Computed values

| formula | space group | case | theory | remark | result | lab value |
|---|---|---|---|---|---|---|
| ZrGe2SiO8 | C2/m | - | LDA | - | density 5.719 g/cm³; mean distance to the nearest neighbour 1.832 Å; lattice constant a 8.682 Å; lattice constant b 5.910 Å; lattice constant c 4.446 Å; β of the conventional cell 92.03 ° | - |
| CuI-V | - | - | PBE+D3(BJ) | - | density 6.356 g/cm³; mean distance to the nearest neighbour 2.645 Å; lattice constant a 4.011 Å; lattice constant c 6.184 Å; shortest distance from Cu to another atom 2.645 Å | CuI (marshite, γ, sphalerite type, F-43m): density = 5.68 g/cm³ |
| HfGeSiN4 | I2_12_12_1 | - | PBEsol | - | density 7.235 g/cm³; mean distance to the nearest neighbour 1.809 Å; lattice constant a 6.001 Å; lattice constant b 6.965 Å; lattice constant c 7.363 Å; mean distance from the Hf site to its 4 nearest neighbours 2.102 Å | - |
| Cr2WTaP4 | Amm2 | - | r²SCAN | - | density 8.980 g/cm³; mean distance to the nearest neighbour 2.375 Å; lattice constant a 3.164 Å; lattice constant b 6.261 Å; lattice constant c 11.06 Å; mean distance from the Cr site to its 6 nearest neighbours 2.367 Å | - |
| YSc2Ga3N6 | C2/m | - | PBEsol | - | density 5.804 g/cm³; mean distance to the nearest neighbour 2.084 Å; lattice constant a 10.06 Å; lattice constant b 4.489 Å; lattice constant c 6.334 Å; β of the conventional cell 109.1 ° | - |
| gamma-ZnCl2 | - | - | PBE+D3(BJ) | - | density 3.133 g/cm³; mean distance to the nearest neighbour 2.290 Å; lattice constant a 3.678 Å; lattice constant c 10.68 Å; shortest distance from Zn to another atom 2.290 Å | density = 3.09 g/cm³ (β, calculated from lattice parameters), a = 3.7, c = 10.67 Å (γ) |
| Sr2ZrTiO6 | Fm-3m | - | PBEsol | - | density 5.275 g/cm³; mean distance to the nearest neighbour 2.137 Å; lattice constant a 8.024 Å; mean distance from the Sr site to its 12 nearest neighbours 2.838 Å | - |
| AuCu3-type YSn3 | Pm-3m | - | PBE | - | density 7.006 g/cm³; mean distance to the nearest neighbour 3.341 Å; lattice constant a 4.725 Å; mean distance from the Sn site to its 12 nearest neighbours 3.341 Å | a = 4.667 Å (experimental value quoted from Kawashima et al.) |
| Fe2CoCu | P4/mmm | - | PBEsol | - | density 8.832 g/cm³; mean distance to the nearest neighbour 2.496 Å | - |
| Sn3As4 | I-43d | - | PBE | - | density 5.445 g/cm³; mean distance to the nearest neighbour 2.685 Å; lattice constant a 9.283 Å; shortest distance from Sn to another atom 2.685 Å | - |
| HfTiCO | R3m | - | PBEsol | - | density 9.676 g/cm³; mean distance to the nearest neighbour 2.176 Å; lattice constant a 3.130 Å; lattice constant c 15.44 Å; mean distance from the O site to its 6 nearest neighbours 2.283 Å | - |
| NiFe2 | P-3m1 | - | PBE | - | density 8.159 g/cm³; lattice constant a 2.528 Å; lattice constant c 6.264 Å; shortest distance from Ni to another atom 2.521 Å | - |
| ordered Ge0.5Si0.5O2 | P2 | - | PBEsol | - | density 3.448 g/cm³; mean distance to the nearest neighbour 1.661 Å; lattice constant a 5.544 Å; lattice constant b 4.960 Å; lattice constant c 8.655 Å; β of the conventional cell 90.07 ° | - |
| Cd3S2Se | P3m1 | - | r²SCAN | - | density 5.017 g/cm³; mean distance to the nearest neighbour 2.561 Å; lattice constant a 4.214 Å; lattice constant c 10.34 Å; mean distance from the Cd site to its 4 nearest neighbours 2.583 Å | - |
| CoPt | Pm-3m | - | PBE | - | density 15.43 g/cm³; mean distance to the nearest neighbour 2.609 Å; lattice constant a 3.012 Å; mean distance from the Pt site to its 8 nearest neighbours 2.609 Å | CoPt (P4/mmm): density = 15.5 g/cm³ |
| WSnCu2O6 | R-3 | - | PBEsol | - | density 7.997 g/cm³; mean distance to the nearest neighbour 1.960 Å; lattice constant a 5.213 Å; lattice constant c 13.91 Å; mean distance from the Sn site to its 6 nearest neighbours 2.069 Å | - |
| Al3YO6 | R3 | - | PBE | - | density 4.465 g/cm³; mean distance to the nearest neighbour 1.920 Å; lattice constant a 5.066 Å; lattice constant c 13.35 Å; mean distance from the Al site to its 6 nearest neighbours 1.949 Å | - |
| cubic TlBr | Pm-3m | - | PBE | - | density 7.095 g/cm³; mean distance to the nearest neighbour 3.509 Å; lattice constant a 4.052 Å; mean distance from the Br site to its 8 nearest neighbours 3.509 Å | density = 7.56 g/cm³ (CsCl type), a = 3.97 Å (cubic) |
| NiPt4Ge5 | P3m1 | - | PBE | - | density 11.32 g/cm³; mean distance to the nearest neighbour 2.507 Å; lattice constant a 3.932 Å; lattice constant c 13.18 Å; mean distance from the Ge site to its first shell of neighbours 2.629 Å | - |
| TlNa | Fd-3m | +3% biaxial strain in the (110) plane | PBE | - | density 6.402 g/cm³; mean distance to the nearest neighbour 3.310 Å; shortest distance from Tl to its first shell of neighbours 3.305 Å; longest distance from Tl to its first shell of neighbours 3.440 Å; strain normal to the (110) plane -2.100 % | - |
| NdFeCoGe2 | I-4m2 | - | PBEsol | - | density 8.386 g/cm³; mean distance to the nearest neighbour 2.472 Å; lattice constant a 3.980 Å; lattice constant c 10.11 Å; mean distance from the Nd site to its 16 nearest neighbours 3.170 Å | - |
| PbFCl-type PbFI | - | - | r²SCAN | doubtful | density 7.094 g/cm³; lattice constant c 9.292 Å | a = 4.237, c = 8.8 Å (293 K, diffraction) |
| Ge2SbAlTe5 | P3m1 | - | rVV10 | - | density 5.777 g/cm³; mean distance to the nearest neighbour 2.947 Å; lattice constant a 4.254 Å; lattice constant c 17.09 Å; mean distance from the Al site to its 3 nearest neighbours 2.824 Å | - |
| Li2CaMgP2O8 | P-3 | - | PBE | - | density 2.976 g/cm³; mean distance to the nearest neighbour 1.716 Å; lattice constant a 5.013 Å; lattice constant c 6.876 Å; mean distance from the Ca site to its 12 nearest neighbours 2.779 Å | - |
| TaPb2FeO6 | Fm-3m | - | PBE | - | density 9.398 g/cm³; mean distance to the nearest neighbour 2.176 Å; lattice constant a 8.083 Å; mean distance from the Fe site to its 6 nearest neighbours 2.041 Å | - |
| zincblende InN | - | - | PBEsol | - | density 6.936 g/cm³; mean distance to the nearest neighbour 2.156 Å; lattice constant a 4.978 Å; mean distance from the In site to its 4 nearest neighbours 2.156 Å | density = 6.97 g/cm³ (cubic, X-ray), a = 4.98 Å (3C, 298 K) |
| SiPb | F-43m | - | PBEsol | - | density 6.593 g/cm³; mean distance to the nearest neighbour 2.680 Å; lattice constant a 6.189 Å; shortest distance from Pb to another atom 2.680 Å | - |
| CaSb2 | P2_1/m | - | PBEsol | - | density 5.785 g/cm³; mean distance to the nearest neighbour 3.099 Å; lattice constant a 4.579 Å; lattice constant b 4.268 Å; lattice constant c 8.636 Å; β of the conventional cell 105.3 ° | a = 4.74, b = 4.18, c = 9.071 Å (monoclinic, 300 K, powder XRD, on the paper's own axes) |
| β′-AgMg | - | +1.5% biaxial strain in the (001) plane | PBE | - | density 5.861 g/cm³; mean distance to the nearest neighbour 2.898 Å; shortest distance from Mg to its first shell of neighbours 2.898 Å; longest distance from Mg to its first shell of neighbours 2.898 Å; strain normal to the (001) plane -1.873 % | unstrained AgMg (beta', Pm-3m): density = 6.05 g/cm³ (single crystal, 250 K) |
| MoAs2 | I4/mmm | - | PBE+D3(BJ) | - | density 8.670 g/cm³; mean distance to the nearest neighbour 2.732 Å; lattice constant a 3.343 Å; lattice constant c 8.423 Å; mean distance from the Mo site to its 8 nearest neighbours 2.732 Å | - |
| NbTa2TiO8 | C2/m | - | PBE | - | density 7.436 g/cm³; mean distance to the nearest neighbour 2.031 Å; lattice constant a 9.730 Å; lattice constant b 5.957 Å; lattice constant c 4.860 Å; β of the conventional cell 90.61 ° | - |
| AlGaSe3 | Cm | - | PBEsol | - | density 5.020 g/cm³; mean distance to the nearest neighbour 2.440 Å; lattice constant a 16.20 Å; lattice constant b 3.793 Å; lattice constant c 7.361 Å; β of the conventional cell 102.7 ° | - |